Calculated properties

We ran r2SCAN+rVV10 on Ca2AuN in #63 and found that its mean atomic volume is 19 A^3/atom. In the lab, it shows a volume of 19.89 Å³/atom (diffraction).
We ran r2SCAN+rVV10 on NaPb6Sn in #123 and found that its mean atomic volume is 29 A^3/atom.
We ran r2SCAN+rVV10 on AuCl (gold(I) chloride) in #138 and found that its mean atomic volume is 24 A^3/atom.
We ran r²SCAN on K2PdH3 in #71 and found that its mean atomic volume is 17 A^3/atom.